Computed values

Compound & Symmetry & Case & Method & Remark & Result & measured \\
\hline
SnSSe & P3m1 & 2D form, 3 ML & PBE+D3(BJ) & - & calculated band gap 0.80 eV & SnSSe (alloy, P-3m1): band gap = 1.59 eV (nanostructure, diffuse reflectance) \\
Ta2AsP & Imm2 & under -1% of biaxial strain in the (001) plane ({001} on the underlying tetragonal axes) & LDA+SOC & - & average DOS within approximately ±0.4 eV of the Fermi level 0.205 states/eV per atom & - \\
NbIrSi & Pnma & (100) surface, 9.6 Å film & PBEsol & - & work function 4.87 eV & - \\
c-Si & - & P on a lattice site, with 1.85% phosphorus & PBE & - & calculated max. energy gap near E$_F$ 0.568 eV; calculated energy separation between the highest filled and lowest empty states 0.000 eV & undoped Si (diamond cubic, Fd-3m): band gap = 1.12 eV (300 K, absorptance spectroscopy with Tauc analysis) \\
WMoGeSi$_3$ & Amm2 & Cu substitutional on Ge, substituted fraction x = 1/6 & PBE & - & average DOS within approximately ±0.4 eV of the Fermi level 0.259 states/eV per atom & - \\
Sb4Se3Te3 & Cm & sheet, 1 layer & SevenNet-0+D3(BJ) (machine-learned potential) & - & energy of cleavage 0.48 J m-2 & - \\
MgZn$_2$O$_3$ & P3m1 & Ga substitutional on Zn (site 1 of 2), substituted fraction x = 1/8 & r2SCAN & - & unit cell dimension a 3.241 Å; unit-cell parameter c 7.896 Å; average distance from the dopant site to its 4 nearest neighbors 1.899 Å; ΔV/V (per-atom volumes) 1.065 % & - \\
BaSnF4 & P4/nmm & sheet, 1 layer & HSE06@PBE & - & E$_{vac}$ − E$_{VBM}$ 6.37 eV & - \\
Sn2F3I & Cmcm & (110) surface, 8.1 Å film & r2SCAN & - & electron affinity χ 2.55 eV & - \\
MgCuAl$_2$ & Cmcm & Cd substitutional on Mg, substituted fraction x = 1/12 & PBEsol & - & average DOS within approximately ±0.4 eV of the Fermi level 0.271 states/eV per atom & - \\
Sr2CuAsO6 & Fm-3m & neutral O interstitial, 40-atom cell, from the pure elements & PBEsol & - & ΔE$_f$ 2.80 eV & - \\
Ni$_2$CuSn & Ama2 & - & PBEsol & - & average DOS within approximately ±0.2 eV of the Fermi level 0.582 states/eV per atom & - \\
In$_2$PAs & R3m & - & PBE & - & volume per atom 28.0 Å³/atom & - \\
Ti$_5$AlI$_2$ & I4/mmm & - & optB88-vdW & - & average DOS within approximately ±0.2 eV of the Fermi level 1.034 states/eV per atom & - \\
β-cristobalite SiO$_2$ & I$\bar{4}$2d & - & r2SCAN & - & volume per atom 15.0 Å³/atom & SiO2 (P3221): volume = 12.58 Å³/atom (298 K, diffraction) \\
ScAu2 & I4/mmm & (001) surface, 8.8 Å film & r2SCAN & doubtful: it includes the strain energy of another functional's geometry & E$_{surf}$ 1.61 J m-2 & - \\
alpha-GeTe(11$\bar{2}$0) & - & slab thickness = 6.3 Å & HSE06@PBE & - & calculated minimum direct energy gap 1.082 eV & - \\
Cu$_2$GaBi & P$\bar{6}$m2 & - & SevenNet-l3i5 (machine-learned potential) & - & G$_H$ 11.14 GPa; Young's modulus (Voigt–Reuss–Hill average) 31.87 GPa; C$_{11}$ 85.15 GPa; C$_{12}$ 77.70 GPa; C$_{13}$ 63.83 GPa; C$_{33}$ 110.5 GPa & - \\
MgCd$_2$Zn$_3$O$_6$ & - & thin film exposing the (10$\bar{1}$0) face, t$_{film}$ ≈ 10 Å, surface ∥ parent {11-20}_hex, Cu replacing the outermost Cd & r2SCAN & - & magnetic moment per atom 0.08 μ_B/atom & - \\
Ag$_2$CuSn & P2$_1$/m & - & PW91 & doubtful: it includes the strain energy of another functional's geometry & ΔH$_f$ 0.05 eV/atom & - \\
TaW$_3$Si$_8$ & P4/mmm & - & r2SCAN & - & unit cell dimension a 4.561 Å; unit-cell parameter c 7.890 Å & - \\
In$_2$SeS & R3m & As substitutional on S (site 1 of 2), substituted fraction x = 1/8 & optB86b-vdW & doubtful: it includes the strain energy of another functional's geometry & substitution energy E$_{sub}$ 1.79 eV & - \\
bcc Fe(001) & Im$\bar{3}$m & slab thickness = 14.2 Å & PBE & - & average DOS within approximately ±0.2 eV of the Fermi level 1.106 states/eV per atom; spin polarization near E$_F$ -2.57 %; maximum spin magnetic moment on a single atom 2.943 μ_B & - \\
Mg$_4$AlIn$_3$P$_4$O$_{20}$ & P1 & - & PBEsol & - & volume per atom 13.4 Å³/atom & - \\